DFT results

At the DFT (r2SCAN) level, the (11-20) face of InBNSb (R3m) (3.6 Å film) shows an ionization energy of 4.93 eV. At the DFT (PBEsol) level, cesium scandium fluoride (CsScF4) (I-4m2) shows a volume of 20.3 Å³/atom. According to PBE+D3(BJ), Pt3Se4S2 (R3) has a density of states within about 0.4 eV of the Fermi level of 0.217 states/eV per atom. At the DFT (PBEsol) level, the (100) surface of Ti7C2N5 (C2/m) (9.4 Å film) shows a density of states within about 0.2 eV of the Fermi level of 0.334 states/eV per atom. According to PBE+D3, a slab model of the (0001) surface of cadmium tin oxide (CdSnO3) (about 15 Å thick (on the ordered crystal's own axes), with Zn for the outermost Cd) has an electron affinity of 5.20 eV. At the r2SCAN+D3(BJ) level, an ultrathin sheet of indium gallium selenide (InGa5Se6) (Cm) (1 layer) (remark: doubtful) shows an electron affinity of 3.66 eV. At the HSE06@PBE level, the (11-20) face of MgCdSSe (P3m1) (4.2 Å film) shows an ionization energy of 6.93 eV. According to DFT (PBEsol), the neutral Ag vacancy in silver gold fluoride (AgAuF4) (I4/mcm) (24-atom cell) (remark: doubtful: the moment doesn't fit the electron count, so bands are partly filled on this k-mesh) has a net spin moment of the cell of 0.780 μB and a largest spin moment on one atom of 0.212 μB. According to revPBE, a neutral Cu interstitial in MgCd4ZnS6 (P3m1) (36-atom cell) has a theoretical widest gap near the Fermi level of 1.177 eV and a theoretical gap between filled and empty levels of 0.000 eV. According to r2SCAN+D3(BJ), the neutral Hg vacancy in hexagonal HgO (24-atom cell, O-rich) has a formation energy of 2.54 eV. At the DFT (PBEsol) level, the (110) face of titanium niobium carbide (TiNbC2) (P4/mmm) (11.0 Å film) shows a work function of 3.85 eV. At the rSCAN level, Ga2AlN2As (P3m1) shows a density of states within about 0.4 eV of the Fermi level of 0.124 states/eV per atom. According to GLLB-SC, beta-GaS (P6_3/mmc) has a mean electron effective mass of 0.57 m_e. At the DFT-LDA level, the (100) face of indium gallium aluminum antimonide (In2GaAl2Sb5) (Imm2) (4.5 Å film) shows an ionization energy of 5.16 eV. At the HSE03 level, an ultrathin sheet of zirconium tin sulfide (ZrSn2S6) shows a theoretical widest gap near the Fermi level of 1.645 eV and a theoretical gap between filled and empty levels of 1.645 eV. According to DFT (PBEsol), LaMg4 intermetallic (Fmmm) has a lattice constant a of 6.267 Å, a lattice constant b of 6.297 Å, a lattice constant c of 13.65 Å, a density of 2.911 g/cm³, a mean distance to the nearest neighbour of 3.019 Å and a mean distance from Mg to its 5 nearest neighbours of 2.984 Å. According to optB88-vdW, a neutral Zr interstitial in ZrPtSe3Te (P3m1) (24-atom cell, from the pure elements) (remark: doubtful: it includes the strain energy of another functional's geometry) has a formation energy of -1.26 eV. At the MS2 level, the (100) face of LiSc2Ga2 intermetallic (P4/mbm) (6.9 Å film) (remark: doubtful: it includes the strain energy of another functional's geometry) shows a surface energy of 1.54 J/m2. According to DFT (PBEsol), Pb2Si3Ge5 (C2) has a volume of 24.7 Å³/atom. According to DFT (PBE), Ru substituting for Ta in Pb2AlTaO6 (P4/mmm) (1 in 4) has a theoretical gap between filled and empty levels of 0.108 eV. According to DFT (r2SCAN), the neutral O interstitial in B4 MgS (under +1.6% of biaxial strain in the (0001) plane, 36-atom cell) has a theoretical widest gap near the Fermi level of 3.412 eV and a theoretical gap between filled and empty levels of 3.412 eV. At the DFT (PBEsol) level, the (11-20) face of w-BN (P6_3mc) (6.4 Å film) shows a surface energy of 2.59 J/m2. At the DFT (PBE) level, NaAlSi2O6 jadeite shows a lattice constant a of 9.565 Å, a lattice constant b of 8.671 Å, a lattice constant c of 5.292 Å, a density of 3.212 g/cm³, a mean distance to the nearest neighbour of 1.731 Å and a β of the conventional cell of 107.8 °. Experimentally, it has a = 9.428, b = 8.565, c = 5.226 Å (single crystal, single-crystal X-ray diffraction, on the paper's own axes) and a density of 3.33 g/cm³ (jadeite, calculated from X-ray cell). At the DFT (r2SCAN) level, the (110) face of GeSiO4 (I4_1md) (4.3 Å film) shows an electron affinity of 5.41 eV.